| crystal | symmetry | system | method | result | measured |
|---|---|---|---|---|---|
| Ca2H2ClBr | P4mm, tetragonal | -2% biaxial strain in the (001) plane | PBE+D3(BJ) | a 3.730 angstrom; c lattice constant 7.538 angstrom; ρ 3.127 g/cm^3; mean nearest-neighbour distance 2.483 angstrom; shortest H–neighbor distance in the first coordination shell 2.257 angstrom; first-shell H bond distance (max.) 2.300 angstrom | - |
| ZnCd2MgTe4 | Pmmm, orthorhombic | at 3 GPa | DFT-PBE | a 4.169 angstrom; length of lattice vector b 5.907 angstrom; c lattice constant 8.373 angstrom; ρ 6.643 g/cm^3; mean nearest-neighbour distance 2.934 angstrom; average distance from the Te site to its 6 nearest neighbors 2.954 angstrom | - |
| AlMoTi2C2 | P63mc, hexagonal | at 2.5 GPa | DFT-PBE | a 3.038 angstrom; c lattice constant 18.46 angstrom; ρ 5.463 g/cm^3; mean nearest-neighbour distance 2.213 angstrom; shortest Al–neighbor distance in the first coordination shell 2.792 angstrom; first-shell Al bond distance (max.) 3.038 angstrom | - |
| Al2GaInO6 | Pm, monoclinic | - | DFT-PBEsol | a 5.989 angstrom; length of lattice vector b 3.052 angstrom; c lattice constant 12.15 angstrom; ρ 5.160 g/cm^3; mean nearest-neighbour distance 1.868 angstrom; β (conventional cell) 104.1 ° | - |
| Fe5Co | P-3m1 | - | DFT-PBE | a 2.487 angstrom; c lattice constant 12.27 angstrom; ρ 8.541 g/cm^3; mean nearest-neighbour distance 2.467 angstrom; shortest Fe–neighbor distance in the first coordination shell 2.447 angstrom; first-shell Fe bond distance (max.) 2.548 angstrom | - |
| Cu2Ag2PF | P4mm, tetragonal | at 20 GPa | DFT (LDA) | a 3.569 angstrom; c lattice constant 5.617 angstrom; ρ 9.117 g/cm^3; mean nearest-neighbour distance 2.254 angstrom; shortest F–neighbor distance in the first coordination shell 2.228 angstrom; first-shell F bond distance (max.) 2.303 angstrom | - |
| TaRu3 | Pm-3m | - | DFT-PBEsol | a 3.855 angstrom; ρ 14.04 g/cm^3; mean nearest-neighbour distance 2.726 angstrom | - |
| SnSiO4 | P21, monoclinic | +3.6% uniaxial strain along [100] | DFT (r2SCAN) | a 5.513 angstrom; length of lattice vector b 4.239 angstrom; c lattice constant 7.672 angstrom; ρ 3.904 g/cm^3; mean nearest-neighbour distance 1.736 angstrom; shortest Si–neighbor distance in the first coordination shell 1.614 angstrom | - |
| Au2Ti | I4/mmm, tetragonal | - | DFT-PBEsol | a 3.413 angstrom; c lattice constant 8.457 angstrom; ρ 14.89 g/cm^3; mean nearest-neighbour distance 2.788 angstrom; shortest Ti–neighbor distance in the first coordination shell 2.788 angstrom; first-shell Ti bond distance (max.) 2.833 angstrom | a = 3.43, c = 8.538 Å (diffraction) |
| Mo2VN3 | P-6m2, hexagonal | - | DFT-PBEsol | a 2.795 angstrom; c lattice constant 16.54 angstrom; ρ 8.454 g/cm^3; mean nearest-neighbour distance 2.108 angstrom | - |
| MoReTe4 | P-6m2 | - | PBE+D3(BJ) | a 3.537 angstrom; c lattice constant 13.41 angstrom; ρ 9.059 g/cm^3; mean nearest-neighbour distance 2.706 angstrom | - |
| Ga2InN3 | Cm, monoclinic | - | DFT-PBEsol | a 12.18 angstrom; length of lattice vector b 3.290 angstrom; c lattice constant 7.862 angstrom; ρ 6.477 g/cm^3; mean nearest-neighbour distance 1.974 angstrom; β (conventional cell) 105.4 ° | - |